With HISS, we obtain for In₆P₅As (100) (C2) (18.8 Å thick layer) (remark: doubtful: it includes the strain energy of another functional's geometry) a specific surface energy of 0.76 J m⁻².

Calculations on the (100) surface of CeSbTe (P4/nmm) (8.6 Å film) with r²SCAN (remark: doubtful: the cell isn't fully relaxed) yield an electronic density of states near the Fermi level (within about 0.2 eV) of 0.997 states/eV per atom, an electron spin polarization in an energy window around E_F of 95.82 % and a maximum local spin moment of 0.997 μ_B.

Calculations on a Zn-on-Tl substitution (Zn(Tl)) in Tl₂ZrBr₆ (C2/m) (on 1 of 8 sublattice sites) with r2SCAN+rVV10 (remark: doubtful: it includes the strain energy of another functional's geometry) yield a ΔE_sub of 2.40 eV.

Calculations on orthorhombic calcium tin oxide (100) (11.4 Å thick layer) with HISS+SOC yield an ionization potential (IP) of 7.93 eV. In experiments on CaSnO3 (Pnma), the ionisation energy is 8.207 eV (film, 17 nm, in situ UPS).

Calculations on a nanosheet of HgGaTeI (P3m1) (thickness 1 layer) with rVV10 (remark: doubtful) yield an EA of 4.27 eV.

With HSE06+D3(BJ), we obtain for neutral Se on the S site (Se(S)) (site 2 of 3) in In₈Te₂Se₃S₃ (Pm) (32-atom supercell) a calculated width of the largest electronic gap close to E_F of 1.277 eV and a calculated energy of the lowest unoccupied state relative to the highest occupied state of 1.277 eV.

With r²SCAN, we obtain for a Pb-on-As substitution (Pb(As)) (site 3 of 3) in Ca₂NbNi₃As₄ (C222) (on 1 of 12 sublattice sites) a ΔE_sub of 1.97 eV.

Calculations on a Sb-on-As substitution (Sb(As)) in Sr₅Si₂As (Fmmm) (on 1 of 4 sublattice sites) with HSE06 yield an electronic density of states near the Fermi level (within about 0.4 eV) of 0.251 states/eV per atom.

Calculations on In₄GaAsSb₄ (100) (Imm2) (9.0 Å thick layer) with HSE06 yield a calculated band gap E_g of 1.10 eV.

With LDA, we obtain for a Te-on-Se substitution (Te(Se)) in CoSe (cobalt monoselenide) (P3̄m1) (on 1 of 18 sublattice sites) an electronic density of states near the Fermi level (within about 0.4 eV) of 0.961 states/eV per atom.

Calculations on a Cd-on-Al substitution (Cd(Al)) (site 4 of 4) in GaAl₇As₈ (Amm2) (on 1 of 21 sublattice sites) with r2SCAN+D3(BJ)+SOC (remark: doubtful: it includes the strain energy of another functional's geometry) yield a ΔE_sub of 1.70 eV.

Calculations on a thin film exposing the (010) face of RuCuO₄ (thickness ≈ 9 Å, indexed as {100} in the underlying tetragonal cell, S substituted for the outermost O) with GGA-PBEsol yield a mean nearest-neighbour (NN) spacing of 1.869 Å, a geometric thickness (center to center of the outermost atoms) of 9.542 Å and a substituent–host nearest-neighbor distance in the film of 2.174 Å.

With HSE06, we obtain for the (101) surface of Cu2PS4 (I-42m) (13.8 Å film) (remark: doubtful: it includes the strain energy of another functional's geometry) a specific surface energy of 0.18 J m⁻².

Calculations on W₂Mo₈Cr (100) (C2/m) (22.9 Å thick layer) with LDA (remark: doubtful: it includes the strain energy of another functional's geometry) yield a specific surface energy of 4.03 J m⁻².

With optB88-vdW, we obtain for a neutral vanadium-site vacancy (v(V)) (next to 6 S) in W₂V₂S₅Se₃ (P3m1) (36-atom supercell) (remark: doubtful) an electron spin polarization in an energy window around E_F of -13.86 % and a total magnetic moment per cell of 2.545 μ_B.

Calculations on a nanosheet of AuGaBrI₃ (P1) (thickness 1 layer) with r2SCAN+D3(BJ) yield a cleavage energy of 0.22 J m⁻².

Calculations on neutral Ti on the Al site (Ti(Al)) (11-fold site) in TiIrAl₅ (P4/mmm) (28-site supercell, all Δμ = 0 relative to the elemental phases) with r²SCAN yield an E_form of 0.21 eV.

Calculations on the (110) surface of Ti2V2GaS8 (Imm2) (4.8 Å film) with HSE06 yield an ionization potential (IP) of 6.12 eV.

Calculations on the (100) surface of Au2Zn2In (P4/mbm) (11.7 Å film) with rev-vdW-DF2 (remark: doubtful: it includes the strain energy of another functional's geometry) yield a specific surface energy of 0.89 J m⁻².

With r²SCAN, we obtain for Zr2NbIn (P4/mmm) an E_f of -0.23 eV/atom.

Calculations on MnGe₂ (101) (I4/mcm) (13.2 Å thick layer) with r²SCAN yield a specific surface energy of 0.85 J m⁻².

With r²SCAN, we obtain for neutral B on the Ni site (B(Ni)) (12-fold site) in Fe₃Ni₂₀B₆ (Fm3̄m) (29-site supercell, all Δμ = 0 relative to the elemental phases) (remark: doubtful: it includes the strain energy of another functional's geometry) an E_form of 1.33 eV.

With r2SCAN+D4, we obtain for an As-on-Se substitution (As(Se)) (site 2 of 3) in Ba₂Se₃S (P1) (on 1 of 18 sublattice sites) a total magnetic moment per cell of 1 μ_B and a maximum local spin moment of 0.281 μ_B.

With GGA-PBEsol, we obtain for Cs2N3Br (P4/mbm) a lowest Γ-point phonon frequency excluding acoustic modes (imaginary reported as negative) of 40.06 cm^-1.